Simulation summary

Formula & Symmetry & System & Method & Remark & Result & experiment \\
\hline
Ge3Si3N8 & Pm & - & rSCAN & - & computed largest energy gap near the Fermi level 3.901 eV; computed ε(lowest unoccupied) − ε(highest occupied) 3.901 eV & - \\
L12-ordered NiPt$_3$ & - & ruthenium replacing nickel (Ru$_{Ni}$), 1 in 8 & r2SCAN & doubtful & substitution energy E$_{sub}$ 0.14 eV & - \\
gallium phosphide (GaP) & - & (110) film, about 10 Å thick, with As for the outermost P & PBEsol & - & average distance from each atom to its closest neighbor 2.348 Å; distance between the outermost atomic planes 8.372 Å; first-neighbor distance from a substitutional site to the film's host atoms 2.389 Å & - \\
rhombohedral germanium telluride & - & - & LDA & - & atomic volume 25.4 Å^3/atom & GeTe (Fm-3m): volume = 27.16 Å³/atom (diffraction) \\
hexagonal diamond silicon (11$\bar{2}$0) surface & P6$_3$/mmc & 3.8 Å film, hydrogen-capped & PBEsol & - & E$_{vac}$ − E$_{CBM}$ 2.65 eV & - \\
Ta$_2$NbN$_3$ & - & (10-10) film, about 9 Å thick (on the ordered crystal's own axes), with P for the outermost N & LDA & - & electron work function 5.13 eV & - \\
RuFe & Pm-3m & (110) surface, 10.5 Å film & LDA (VWN) & doubtful: it includes the strain energy of another functional's geometry & γ$_{surf}$ 2.96 J/m2 & - \\
Ru2IrAg & Pmmm & - & PBE & - & minimum optical phonon frequency ω$_{min}$ at the Γ point (imaginary modes negative) 107.9 cm^-1 & - \\
ordered Hg$_{0.2}$Mg$_{0.8}$Te (100) surface & I$\bar{4}$ & 5.1 Å film & r2SCAN & - & ionization potential (IP) 5.85 eV & - \\
Sn$_2$PtSSe$_5$ & P3m1 & neutral sulfur antisite on the tin site (S$_{Sn}$) (site 2 of 2), 36-atom cell & rev-vdW-DF2 & - & computed ε(lowest unoccupied) − ε(highest occupied) 0.000 eV & - \\
In2GaAlO6 & R-3 & (11-20) surface, 10.5 Å film & PBE & - & computed band-gap energy 1.45 eV & - \\
BaSrNbTiO$_6$ & P4/nmm & - & PBEsol & - & crystallographic density D$_x$ 6.019 g cm⁻³; average distance from each atom to its closest neighbor 2.143 Å; lattice parameter a 5.648 Å; unit-cell edge length c 7.986 Å; avg. distance from Nb to its 6 NNs 2.000 Å & - \\
4H-silicon carbide & - & - & r2SCAN & - & lattice parameter a 3.077 Å; unit-cell edge length c 10.07 Å; crystallographic density D$_x$ 3.225 g cm⁻³; average distance from each atom to its closest neighbor 1.884 Å; shortest distance between non-H atoms 1.883 Å & a = 3.073, c = 10.05 Å (4H), density = 3.21 g/cm³ (4-layer polytype, ceramic, sintered, mixed 4H/6H, powder with 0.6 wt% O) \\
In$_2$BPSb$_2$ (11$\bar{2}$0) surface & P3m1 & 4.2 Å film & PBE & - & ionization potential (IP) 5.01 eV & - \\
rutile TiO2 & P42/mnm & - & PBEsol & - & lattice parameter a 4.594 Å; unit-cell edge length c 2.940 Å & a = 4.58 Å (rutile) \\
MoGeSi & I4mm & - & MACE-MPA-0 (machine-learned potential) & - & C44 127.5 GPa & - \\